1. In2SeS (P-3m1): PBE+D3(BJ) (remark: without LO-TO splitting) highest Γ-point phonon frequency 274 1/cm
2. YGaO3 (C2/m): DFT-PBEsol calculated smallest valence-to-conduction band gap at the same k-point 3.418 eV
3. Cs2AgInCl6 double perovskite (Fm-3m): DFT-r2SCAN average electron effective mass 0.30 mₑ
4. NbMoO4 (C2/m), +2.4% biaxial strain in the (010) plane: DFT-r2SCAN atomic volume 11.9 Å³/atom
5. Ga4Al2N3As3 (P3m1): SevenNet-l3i5 (machine-learned potential) Hill-averaged shear modulus G_H 26.90 GPa, VRH-averaged elastic modulus E 71.90 GPa, elastic constant C11 97.52 GPa, elastic constant C12 49.64 GPa, elastic constant C13 59.24 GPa, elastic constant C33 145.1 GPa
6. RbBiO2 (C2/c): DFT-PBEsol calculated electronic band gap 2.10 eV
7. In3NPAs (P3m1): SevenNet-l3i5 (machine-learned potential) (remark: without LO-TO splitting) highest Γ-point phonon frequency 472 1/cm
8. Ga6PAs5 (P3m1), +2.4% biaxial strain in the (10-10) plane: DFT-r2SCAN calculated smallest valence-to-conduction band gap at the same k-point 0.624 eV
9. Pb3HfTi2O9 (Cmmm): DFT (LDA) maximum first-shell bond length around hafnium 2.052 Å
10. GeZr3O8 (R-3m), at the lattice parameters of HfZr3O8: DFT-r2SCAN calculated smallest valence-to-conduction band gap at the same k-point 2.659 eV
11. SnGeTe2 (P4/mmm): rSCAN atomic volume 29.5 Å³/atom
12. Al3PAsSb (P3m1), at 6 gigapascals: GW (G₀W₀@PBE) calculated electronic band gap 0.86 eV
13. Sr2RuSnO6 (I4/m), under uniaxial strain of -2.4% in the [100] direction: DFT-PBE (remark: not the ground state) atomic volume 13.1 Å³/atom
14. MgZnO2 (P3m1), -1% uniaxial strain along [0001]: DFT-PBEsol (remark: doubtful: the differences between the cells may be largely numerical noise or rounding) average electron effective mass 0.25 mₑ
15. Ba2ZrSnO6 (P4/mmm), P4/mmm configuration, 67% heteroatomic pairs: DFT-PBEsol atomic volume 14.3 Å³/atom
16. TiVI6 (P-31m), under uniaxial strain of +1% in the [0001] direction: PBE+D3(BJ) unit-cell parameter a 6.956 Å, unit-cell edge length c 6.536 Å, volumetric mass density 5.215 g/cm³, mean NN distance 2.757 Å, shortest I–neighbor distance in the first coordination shell 2.757 Å, maximum first-shell bond length around iodine 2.760 Å
17. TiMoAl6 (P4/mmm), under uniaxial strain of -1% in the [001] direction: MACE-MPA-0 (machine-learned potential) atomic volume 14.9 Å³/atom
18. Lu2Si2O7 (C2/m), ε_biax = +2% in the (001) plane: DFT-PBE atomic volume 12.9 Å³/atom [lab value: unstrained Lu2Si2O7 (C2/m): volume 12.51 Å³/atom (293 K, diffraction)]
19. Sr2TiZrO6 (Fm-3m): SevenNet-l3i5 (machine-learned potential) atomic volume 13.5 Å³/atom
20. ordered W0.5Mo0.5O3, nanosheet, biaxially strained in plane by -2%: DFT-PBEsol average electron effective mass 0.36 mₑ
21. MgCu2TiO4 (C2/m), ε_biax = +1% in the (100) plane: DFT-PBE strain energy per atom 1.287 meV per atom, average in-plane stress (tensile positive) 2.029 GPa
22. Cd4Sb2O (I4/mmm): LAK (remark: doubtful: it includes the strain energy of another functional's geometry) E_f -0.28 eV per atom
23. Pb5SnS4Se2 (C2/m): DFT-PBE shortest Pb–neighbor distance in the first coordination shell 3.001 Å, maximum first-shell bond length around lead 3.083 Å
24. simple cubic Bi (Pm-3m), at 1 GPa: PET-MAD-S 1.6 (machine-learned potential) atomic volume 33.7 Å³/atom [lab value: Bi (R-3m) at ambient pressure: volume 34.99 Å³/atom (4 K, diffraction)]